DFT results

Q: What does DFT-r2SCAN give for Cu2SF [R-3m]?
A: The ε_2 at 0.5 eV excluding the intraband (Drude) term is 19, the ε_2 at 0.75 eV excluding the intraband (Drude) term is 14, the ε_2 at 1 eV excluding the intraband (Drude) term is 3.0, the ε_2 at 1.25 eV excluding the intraband (Drude) term is 0.87, the ε_2 at 1.5 eV excluding the intraband (Drude) term is 1.6 and the ε_2 at 2 eV excluding the intraband (Drude) term is 1.3.

Task: estimate the r2SCAN + SOC result for triclinic C₁₄H₂₈N₁₂O₁₀ [P-1].
Answer: SOC-induced valence-band spin splitting 0.00 meV, valence-band spin-splitting coefficient α 0.00 eV Å, spin splitting of the conduction band 0.00 meV and conduction band spin splitting parameter α_c 0.00 eV Å

Q: What does DFT-r2SCAN give for monoclinic Ta₅HfC₄ [C2/m]?
A: The number of electrons in occupied 5d states per Hf atom is 3.0, the number of electrons in occupied 5d states per Ta atom is 3.8, the centre of gravity of the occupied Ta 5d states with respect to the Fermi energy is -3.19 eV, the number of electrons in occupied 2p states per C atom is 3.3 and the centre of gravity of the occupied C 2p states with respect to the Fermi energy is -4.54 eV.

Q: What does DFT-r2SCAN give for NiRh3Ga [Cmcm]?
A: The mean local plus induced spin moment per Ni atom is 1.06 μ_B.

Task: estimate the DFT-HSE06 result for Ba4InTe5 [I4].
Answer: calculated smallest direct band-gap energy E_g,dir 0.58 eV and calculated fundamental gap including spin–orbit effects 0.41 eV

Task: estimate the r2SCAN+rVV10 result for monoclinic IrBr₃Cl [Cc].
Answer: Ir 5d partial density of states at the Fermi level per eV per Ir atom 0.80, Br 4p partial density of states at the Fermi level per eV per Br atom 0.24 and Cl 3p partial density of states at the Fermi level per eV per Cl atom 0.31

Q: What does DFT-r2SCAN give for rhombohedral AlIn₂Ag₄Sr [R-3m]?
A: The number of electrons in occupied 4d states per Ag atom is 9.8, the centre of gravity of the occupied Ag 4d states with respect to the Fermi energy is -5.42 eV, the number of electrons in occupied 5s states per In atom is 1.5, the centre of gravity of the occupied In 5s states with respect to the Fermi energy is -5.58 eV, the number of electrons in occupied 5p states per In atom is 2.6 and the centre of gravity of the occupied In 5p states with respect to the Fermi energy is -2.63 eV.

Q: What does DFT-r2SCAN give for tetragonal Au₂AgY₂ [P4/mbm]?
A: The unscreened plasma energy of the conduction electrons is 4.28 eV, the minimum Drude plasma frequency over polarization directions is 4.16 eV, the lowest-energy plasmon is 11.15 eV, the −Re(ε)/Im(ε) at a wavelength of 633 nm is 0.88, the percentage of solar radiation absorbed by an opaque slab is 37 % and the visible light transmittance of a 10 nm film is 45 %.

Task: estimate the DFT-r2SCAN result for cubic Tl₃SeO₄F [P-43m].
Answer: principal component of the electric field gradient at the thallium site -2.62 ×10²¹ V/m², EFG asymmetry parameter η at the Tl site 0.00, principal component of the electric field gradient at the selenium site 0.00 ×10²¹ V/m², principal component of the electric field gradient at the oxygen site 16.8 ×10²¹ V/m², EFG asymmetry parameter η at the O site 0.00 and O NQCC (absolute value) 10.4 MHz

Q: What does DFT-r2SCAN give for Y12In3Al [P4/mmm]?
A: The bulk modulus B is 49 GPa.

Q: What does DFT-r2SCAN give for monoclinic InZr₃N [C2/m]?
A: The colour parameter L* is 78, the a* coordinate in CIELAB color space is -1, the color parameter b* is 2 and the metric chroma C*_ab is 2.

Task: estimate the DFT-r2SCAN result for V2CrRu3 [Cmmm].
Answer: wavelength of the reflectance dip 660 nm and reflectance at the dip 60 %

Task: estimate the r2SCAN+rVV10 result for triclinic C₁₀H₂₀I₈S₄ [P-1].
Answer: volume per atom 16.1 Å^3/atom
When C10H20I8S4 (P-1) is measured, the volume is 16.38 Å³/atom (150 K, diffraction).

Q: What does DFT-r2SCAN give for tetragonal Ni₂TaMg [P4/mmm]?
A: The E_f is -0.14 eV/atom.

Task: estimate the DFT-r2SCAN result for orthorhombic CuPd₄V [Pmmm].
Answer: volume scaling exponent of the magnetic moment 2.56 and bulk modulus 176 GPa

Q: What does DFT-r2SCAN give for rhombohedral Ni₁₂YB₆ [R-3m]?
A: The real part of the dielectric function at 633 nm is -5.4 and the absorptive part ε_2 of the complex permittivity for 633 nm light is 17.

Task: estimate the DFT-r2SCAN result for Zr3Ni2IrZn3 [P-62m].
Answer: ε_2 at 0.5 eV excluding the intraband (Drude) term 112, ε_2 at 0.75 eV excluding the intraband (Drude) term 46, ε_2 at 1 eV excluding the intraband (Drude) term 37, ε_2 at 1.25 eV excluding the intraband (Drude) term 23, ε_2 at 1.5 eV excluding the intraband (Drude) term 14 and ε_2 at 2 eV excluding the intraband (Drude) term 19

Task: estimate the DFT-HSE06 result for trigonal Pu₂LiK₃O₉ [P-3m1].
Answer: calculated smallest direct band-gap energy E_g,dir 2.71 eV

Q: What does r2SCAN+rVV10 shifted to the HSE06 gap give for triclinic C₆H₁₂N₆O₁₀Zn [P-1]?
A: The energy at which direct absorption first reaches 1 per micrometre is 4.28 eV, the calculated E_onset − E_g is 0.20 eV, the energy at which direct absorption first reaches 10 per micrometre is 4.37 eV, the absorption coefficient at 589 nm from direct transitions is 0.00 per μm and the limiting efficiency of a 0.5-micrometre-thick solar cell based on the direct absorption spectrum is 0.0 %.

Q: What does DFT-r2SCAN give for tetragonal Sn₂InLa₅ [I4/mcm]?
A: The number of electrons in occupied 5d states per La atom is 2.1, the centre of gravity of the occupied La 5d states with respect to the Fermi energy is -1.47 eV, the number of electrons in occupied 4f states per La atom is 0.1, the centre of gravity of the occupied La 4f states with respect to the Fermi energy is -1.06 eV, the number of electrons in occupied 5s states per In atom is 1.1 and the centre of gravity of the occupied In 5s states with respect to the Fermi energy is -5.27 eV.

Q: What does DFT-r2SCAN give for tetragonal Ga₂IrRuSr [I-4m2]?
A: The average Bader charge of Sr is 1.41 e, the average Bader charge of Ru is -0.53 e, the average Bader charge of Ir is -1.09 e and the average Bader charge of Ga is 0.10 e.

Task: estimate the DFT-r2SCAN result for tetragonal Mn₂TaTi₃ [P4/mmm].
Answer: volume per atom 14.8 Å^3/atom

Q: What does r2SCAN+rVV10 shifted to the HSE06 gap give for C8H6Br4 [P21/c]?
A: The energy at which direct absorption first reaches 1 per micrometre is 4.16 eV, the calculated E_onset − E_g is 0.06 eV, the energy at which direct absorption first reaches 10 per micrometre is 4.22 eV, the absorption coefficient at 589 nm from direct transitions is 0.00 per μm and the limiting efficiency of a 0.5-micrometre-thick solar cell based on the direct absorption spectrum is 0.0 %.

Task: estimate the DFT-r2SCAN result for orthorhombic Au₉Cu₂Ca₃ [Immm].
Answer: plasma energy ħω_p 4.17 eV, root-mean-square Fermi velocity 7.76 ×10⁵ m/s, ρλ 23.7 ×10⁻¹⁶ Ω m², minimum plasma energy ħω_p 3.70 eV, maximum plasma frequency 4.59 eV and product of bulk resistivity and mean free path (ρ_0λ) along the optimal axis 18.1 ×10⁻¹⁶ Ω m²